DFT results

formula & symmetry & system & method & remark & volume per atom [Å^3/atom] & experiment \\
\hline
K2CaC2O6 & R-3m & - & SCAN & - & 13.6 & volume 13.83 Å³/atom (diffraction) \\
trigonal Ba$_{2}$MnSnO$_{6}$ (barium manganese tin oxide) & #164 & uniaxially strained by +1% along [0001] & MACE-MPA-0 (machine-learned potential) & - & 15.8 & - \\
hexagonal Mg$_{2}$Ti$_{3}$O$_{8}$ (magnesium titanium oxide) & #186 & uniaxially strained by +1.5% along [0001] & PBEsol & - & 11.0 & - \\
rhombohedral Zn$_{7}$S$_{4}$Se$_{3}$ & #160 & +2.4% biaxial strain parallel to (0001) & Stillinger-Weber (force field) & - & 21.6 & - \\
tetragonal C$_{5}$HfN$_{8}$ & #82 & - & PET-OMat-S (machine-learned potential) & - & 9.1 & - \\
tetragonal ordered PbS$_{0.5}$Se$_{0.5}$ & #123 & pressurized to 3 GPa & LDA & - & 24.7 & - \\
tetragonal V-Zn-Al compound VZn$_{2}$Al & #123 & -3% biaxial strain parallel to (100) & LDA & - & 12.6 & - \\
trigonal In$_{6}$SbAs$_{2}$P$_{3}$ & #157 & - & GFN1-xTB (tight binding) & - & 28.1 & - \\
hexagonal silicon carbide (SiC) & #187 & - & LDA & - & 8.9 & SiC (24-layer polytype, R3m): volume 10.37 Å³/atom (diffraction) \\
monoclinic ordered GeS$_{0.25}$Se$_{0.5}$Te$_{0.25}$ & #12 & - & PET-OMAD-S (machine-learned potential) & - & 21.9 & - \\
orthorhombic ordered Ta$_{0.5}$Nb$_{0.5}$HfGe$_{2}$ & #47 & +1.2% biaxial strain parallel to (001) & PBE+D3(BJ) & - & 17.5 & - \\
monoclinic Ta$_{5}$VN$_{3}$ (tantalum vanadium nitride) & #8 & - & PET-OMAD-S (machine-learned potential) & - & 12.7 & - \\
Sn3GeSi & R3m & -3% biaxial strain in the (0001) plane & PET-OMat-S (machine-learned potential) & - & 29.1 & - \\
orthorhombic Ba$_{2}$MnVO$_{6}$ (barium manganese vanadium oxide) & #25 & - & CHGNet 0.3.0 (machine-learned potential) & - & 13.5 & - \\
trigonal Mg$_{4}$As$_{2}$S & #156 & P3m1-type order, 50% pairs of dissimilar atoms & PET-OMat-S (machine-learned potential) & - & 27.6 & - \\
monoclinic ordered In$_{0.25}$Ga$_{0.75}$N & #8 & - & GFN1-xTB (tight binding) & - & 13.9 & - \\
CrAs & P63/mmc & - & PET-OMat-S (machine-learned potential) & - & 16.5 & CrAs (Pnma): volume 15.57 Å³/atom (diffraction) \\
trigonal ordered In$_{0.5}$Ga$_{0.5}$S$_{0.25}$Se$_{0.75}$ & #156 & - & LDA & - & 24.9 & - \\
orthorhombic Mg-Ag compound MgAg$_{2}$ & #63 & - & PET-OMat-S (machine-learned potential) & - & 18.2 & - \\
tetragonal ordered Cs$_{0.5}$Rb$_{0.5}$PbI$_{3}$ & #123 & pressurized to 3 GPa & PBEsol & - & 43.1 & - \\
Ca2ScFe3O8 & P4/mmm & - & PBE+U & - & 12.1 & - \\
orthorhombic Mg-W compound MgW & #65 & - & SCAN & - & 16.4 & MgW (P2/c): volume 32.58 Å³/atom (diffraction) \\
monoclinic ordered Sn$_{0.5}$Ge$_{0.25}$Si$_{0.25}$O$_{2}$ & #6 & - & SevenNet-0+D3(BJ) (machine-learned potential) & - & 10.5 & - \\
orthorhombic Nb-Ru-Co compound NbRuCo$_{2}$ & #25 & uniaxially strained by -0.5% along [100] & PBEsol & - & 12.5 & - \\
fcc gold & - & - & PBEsol & doubtful & 17.3 & volume 16.96 Å³/atom (diffraction) \\
sanmartinite (zinc tungstate) & - & uniaxially strained by +1.5% along [100] & LDA & - & 10.6 & unstrained ZnWO4 (P2/c): volume 11.07 Å³/atom (293 K, diffraction) \\
trigonal TiVS$_{4}$ (titanium vanadium sulfide) & #164 & -1.6% biaxial strain parallel to (0001) & PBE+D3(BJ) & - & 16.6 & - \\
rock-salt niobium monocarbide & - & -3% biaxial strain parallel to (111) & PBEsol & - & 10.6 & unstrained NbC (Fm-3m): volume 11.16 Å³/atom (diffraction) \\
trigonal TaCrMo$_{4}$N$_{6}$ (tantalum chromium molybdenum nitride) & #156 & - & PET-OMat-S (machine-learned potential) & - & 10.0 & - \\
AuI & P42/ncm & - & MACE-MPA-0+D3(BJ) (machine-learned potential) & - & 31.6 & volume 32.48 Å³/atom (diffraction) \\
rhombohedral Co-Pt-Ni compound Co$_{2}$PtNi$_{2}$ & #160 & +3.6% biaxial strain parallel to (11$\bar{2}$0) & PBEsol & - & 12.2 & - \\
monoclinic MnFeGa$_{2}$F$_{10}$ (manganese iron gallium fluoride) & #12 & +3% biaxial strain parallel to (001) & PBE & - & 13.8 & - \\